Calculated properties

Calculations on Br2 Cl4 K1 Mo1 Rb1 [C2] (+2.4% strain along the [001] axis, no transverse cell relaxation) with r²SCAN yield a net moment of 0.22 μB per atom. With r2SCAN+rVV10, we obtain for W3VSe8 [P-6m2] a net moment of 0.08 μB per atom. With rVV10, we obtain for Fe3 Pb1 Te2 [P6_3/mmc] (fixed Fe3GeTe2 cell) a net moment of 1.04 μB per atom. Calculations on Co1 Fe1 Rh1 V1 [Pmmm] with PBEsol+SOC yield a net moment of 0.30 μB per atom. Calculations on B2 Co3 Zn2 [Cmmm] with PBEsol+SOC yield a net moment of 0.16 μB per atom. With LDA, we obtain for Al1 Co1 Hg1 Rh1 [F-43m] a net moment of 0.00 μB per atom. Calculations on Mn2AlB2 MAB phase ((100)-plane biaxial strain: +1.2%) with optB88-vdW yield a net moment of 0.16 μB per atom. With HSE06, we obtain for Fe2NiRhGe8 [Immm] a net moment of 0.15 μB per atom. With vdW-DF, we obtain for Hg1 Mn2 S2 Te1 [Imm2] (remark: not the ground state) a net moment of 1.66 μB per atom. Calculations on As2 Eu2 Zn1 [P6_3mc] with PBE+U yield a net moment of 2.79 μB per atom. With WC, we obtain for Pd2NiIn [P4/mmm] a net moment of 0.11 μB per atom. Calculations on Co2 Ni1 Sn1 [P4/mmm] (fixed Co2NiGa cell) with PBEsol+SOC yield a net moment of 0.51 μB per atom. With PBEsol, we obtain for Mg1 Nd1 O1 P1 [R-3m] ((11-20)-plane biaxial strain: +0.8%) a net moment of 0.75 μB per atom. With TM, we obtain for Co4 Y1 Zn1 Zr2 [R-3m] a net moment of 0.24 μB per atom. With PBEsol, we obtain for Mg2 Mn2 S3 Se1 [Cm] (+3% strain along the [001] axis, no transverse cell relaxation) a net moment of 0.00 μB per atom. Calculations on Mn1 Rh2 V1 [P4/mmm] with PBEsol (remark: not the ground state) yield a net moment of 0.77 μB per atom. Calculations on Fe1 Mn1 Ni6 [P4/mmm] (+2.4% shear, axes [110] and [001]) with PBEsol yield a net moment of 1.20 μB per atom. With HSE03, we obtain for Co1 Pb2 [C2/m] (remark: doubtful: it relaxed to a cell whose proportions differ from the given one's by over 8%) a net moment of 0.64 μB per atom. With r²SCAN, we obtain for B2 Fe1 Mo2 [P4/mbm] ((110)-plane biaxial strain: +2.4%) a net moment of 0.50 μB per atom. Calculations on CoTaMo4 [Cmmm] (on the lattice of TiTaMo4) with rMS-RPBEl yield a net moment of 0.36 μB per atom. With r²SCAN, we obtain for Ag1 Co8 Ni1 Pt2 [P2/m] (-1% uniaxial strain parallel to [010]) a net moment of 1.40 μB per atom. Calculations on Cr2AgS4 [Fd-3m] (spins up-up-down-down) with HSE06 yield a net moment of 0.00 μB per atom. With LDA, we obtain for Cl6 Mo1 Tl1 [Fm-3m] a net moment of 0.12 μB per atom. Calculations on NaCrSe2 [R-3m] with WC yield a net moment of 0.75 μB per atom. Experiment gives NaCrSe2 (R-3m) a saturation moment per atom of 0.75 μB (single crystal, in a saturating field, 2 K, SQUID magnetometry).